crystal & space group & case & method & remark & result & measured \\
\hline
Na2ZrSe3 & C2/m & - & HSE & - & formation energy -1.48 eV/atom & - \\
GdZrH4 & P4/mmm & - & r²SCAN & - & density 6.62 g/cm³; energy above competing phases 9 meV/atom; cohesive energy 3.85 eV/atom; states at Fermi level 0.14 per eV per atom & - \\
Ga$_{2}$AuLa & Cmcm, #63 & - & r²SCAN+rVV10 & - & shear modulus 43 GPa; Young's modulus 112 GPa & - \\
BiAgCa & Pnma, #62 & - & r²SCAN+rVV10 & - & bulk modulus 52 GPa & - \\
V$_{4}$SrO$_{9}$ & P4/n, #85 & - & r²SCAN+U & - & density 3.89 g/cm³; energy above competing phases 17 meV/atom & - \\
PdRbBr$_{3}$ & Pm$\bar{3}$m, #221 & - & r²SCAN & - & volume 28.5 Å³/atom & - \\
WO3 & Pm-3m & - & r²SCAN & - & magnetic moment 0.00 μB/atom & - \\
SnP2Se6 & R3 & - & HSE & - & theoretical least direct gap 1.36 eV & - \\
SmZrF7 & P21 & - & PBE0 & - & density 4.22 g/cm³; energy above competing phases -2 meV/atom & - \\
Sn$_{2}$Pt$_{5}$Lu$_{3}$ & P6$_{3}$/mmc, #194 & - & r²SCAN & - & density 14.82 g/cm³; energy above competing phases 91 meV/atom; cohesive energy 5.83 eV/atom; states at Fermi level 0.37 per eV per atom & - \\
Mo$_{3}$Mg$_{2}$BaO$_{12}$ & R$\bar{3}$c, #167 & gap: HSE06, wavelength: 325, thickness: 500 & r²SCAN+U with independent particles and HSE06's gap, at 325 nm & - & refractive index at 325 nm, if that lies below the direct gap 1.96; birefringence at 325 nm, if that lies below the direct gap 0.023 & - \\
Cs$_{3}$Sb$_{2}$Cl$_{9}$ & R3m, #160 & - & an optimally tuned hybrid with spin-orbit coupling & - & theoretical band gap 4.47 eV & Cs3Sb2Cl9 (α): band gap 3.0 eV \\
Ni$_{3}$Ca$_{2}$Si$_{6}$ & Cmmm, #65 & - & r²SCAN & - & formation energy -0.56 eV/atom & - \\
KCl$_{2}$ & C2/m, #12 & - & r²SCAN & - & volume 32.1 Å³/atom & - \\
Cr$_{2}$TlNaO$_{4}$ & C2/m, #12 & - & GGA-PBE & - & formation energy -1.54 eV/atom & - \\
antifluorite Rb$_{2}$O & - & - & GGA-PBE & - & volume 27.0 Å³/atom & volume 25.52 Å³/atom (diffraction) \\
Ir$_{3}$Lu & Pm$\bar{3}$m, #221 & - & GGA-PBE & - & density 19.24 g/cm³; cohesive energy 7.01 eV/atom; states at Fermi level 1.22 per eV per atom & - \\
Li$_{13}$Si$_{3}$ & P2/m, #10 & - & GGA-PBE & - & volume 15.3 Å³/atom & - \\
CuSeS & P2$_{1}$3, #198 & - & vdW-DF3-opt2 & - & density 5.50 g/cm³; energy above competing phases 28 meV/atom; states at Fermi level 0.56 per eV per atom & - \\
Rh$_{3}$Ru$_{3}$Sc$_{8}$Si$_{2}$ & Pm$\bar{3}$m, #221 & - & r²SCAN & - & density 6.39 g/cm³; energy above competing phases 89 meV/atom; cohesive energy 5.59 eV/atom; states at Fermi level 0.37 per eV per atom & - \\
CeRh2Si & Cmcm & - & r²SCAN & the magnetic order is undecided & largest atomic moment 0.78 μB; magnetisation 0.00 T; size of the spin polarisation at Fermi level 0.0 %; lead of parallel spins over the best other order -2 meV per magnetic atom & - \\
La$_{2}$BaS$_{4}$ & Cmcm, #63 & - & HSE & - & theoretical least direct gap 2.57 eV & - \\
La$_{3}$GeC & P4/mmm, #123 & - & r²SCAN & - & density 6.44 g/cm³; cohesive energy 5.10 eV/atom; states at Fermi level 0.664 per eV per atom & - \\
Ti$_{2}$Cu$_{2}$NaTe$_{4}$ & R3m, #160 & - & r²SCAN & - & formation energy -0.54 eV/atom & - \\
LiSrBi & Pnma & - & GGA-PBE & - & density 5.72 g/cm³; cohesive energy 2.76 eV/atom & - \\
Gd$_{4}$As$_{3}$Te & Pm$\bar{3}$m, #221 & - & r²SCAN & - & formation energy -1.69 eV/atom & - \\
W$_{3}$Zn$_{2}$Cs$_{2}$O$_{12}$ & R3, #146 & - & r²SCAN & - & formation energy -2.18 eV/atom & - \\
GaI$_{2}$Br & P2$_{1}$/c, #14 & - & r²SCAN+D4 & - & formation energy -0.67 eV/atom & - \\
ZnCdB$_{2}$O$_{5}$ & Pc, #7 & - & HSE & - & theoretical least direct gap 4.26 eV & - \\
double perovskite TaLuCa$_{2}$O$_{6}$ & - & - & GGA-PBE & - & theoretical least direct gap 3.97 eV & - \\
Ga$_{4}$Be$_{5}$B$_{6}$S$_{20}$ & I$\bar{4}$, #82 & - & HSEsol & - & formation energy -0.78 eV/atom & - \\
dysprosium metaborate & P1 & - & r²SCAN+rVV10 & - & shear modulus 35.4 GPa; Young's modulus 89.4 GPa & - \\